r2SCAN meta-GGA run on Sr5Hf2Ta11Fe8Ru4Sb13S5 (P-4m2) finished: net magnetic moment μ = 0.00 μB/atom
HSE06, with r²SCAN's spin-orbit correction run on HgGaAlGeAs4 (#82), wavelength: 940, thickness: 600, diameter: 5, bias: 1.2, gap: HSE06, bands: hse06 finished: theoretical photodiode band gap = 0.78 eV
r²SCAN+U run on Be15CrO16 (#115) finished: bulk modulus = 220 GPa
r2SCAN meta-GGA run on LiZnInAsP (#25) finished: ε∞ (r2SCAN) = 10.55
r²SCAN+rVV10 run on FeSbSe(11-1) surface (#14), no spin finished: surface energy per unit area = 1.39 J m-2
DFT (PBEsol) run on cubic Ti3Sb finished: mean atomic volume = 17.1 A^3/atom; vs experiment: volume = 17.76 Å³/atom (diffraction)
HSE06 hybrid DFT run on CsPuO4 (#14) finished: theoretical energy gap = 3.21 eV
AMSET without the carriers' screening of phonons (r²SCAN's bands fitted to HSE06's, with spin-orbit coupling) run on BaMgHgSb2 (#62), temperature: 600, bands: hse06, carriers: electrons, doping: 19 finished: Seebeck coefficient calculated with AMSET at 600 K and an electron concentration of 10¹⁹ cm⁻³ = -333 μV K⁻¹, maximum n-type power factor at 600 K (AMSET) = 18.7 μW/(cm K²), AMSET power factor at 600 K and optimal electron doping along the most favourable axis = 25.5 μW/(cm K²), ratio of the maximum n-type power factor along the best axis to the worst-axis power factor at the same carrier concentration (AMSET, 600 K) = 1.8, ZT at optimal n-type doping (T = 600 K, assumed κL) = 0.68
r2SCAN meta-GGA run on Mg4O(01-12) surface (#166) finished: E_vac − EF = 3.43 eV
HSE06 hybrid DFT run on Si2B2O7 (#31) finished: theoretical Eg^dir = 8.29 eV, ρ_calc = 2.54 g/cm^3, energy above the convex hull of competing phases = 91 meV/atom
r2SCAN meta-GGA run on ThScGe2 (#59) finished: mean atomic volume = 22.7 A^3/atom
r²SCAN+rVV10 run on KAl2GeAs (#62) finished: bulk modulus = 53 GPa
r²SCAN+rVV10 run on HgTaSeS (#7) finished: largest site-resolved magnetic moment = 0.21 μB, saturation magnetisation μ_0M_s = 0.00 T, Fermi-level spin polarization magnitude = 0.00 %, energetic preference for ferromagnetism over the lowest-lying alternative ordering = -12 meV per magnetic atom
r2SCAN meta-GGA run on RbSnBi (#122) finished: formation energy = -0.35 eV per atom
r²SCAN, for the best-conducting or the mean polarisation run on MgAl2Zr7N11 (#8) (remark: above a zero of ε1 at 1.68 eV that is too damped to count) finished: energy of the first plasmon for the polarisation of highest conductivity or averaged over polarisations = 15.81 eV
Boltzmann equation in r²SCAN, with O's mass set to 4 run on actinium(III) oxide (#164), temperature: 300, mass of: O, mass: 4.0 finished: Tr(κph)/3 at T = 300 K from the phonon Boltzmann equation at the r2SCAN level, with one atomic species assigned a different mass = 5.95 W/(m·K), r2SCAN Boltzmann-transport lattice thermal conductivity κl along the best-conducting direction at 300 K after mass substitution on one element = 6.27 W/(m·K), lattice thermal conductivity along the least conductive direction at 300 K (BTE, r2SCAN, one element's atomic mass modified) = 5.31 W/(m·K), lattice thermal conductivity anisotropy κ_max/κ_min at 300 K with one element's mass changed (BTE, r2SCAN) = 1.18, isotopically pure average lattice thermal conductivity at 300 K (r2SCAN, BTE, one element's mass changed) = 5.95 W/(m·K), mean relative phonon linewidth at 300 K (BTE, r2SCAN, one element's mass changed) = 2.90 %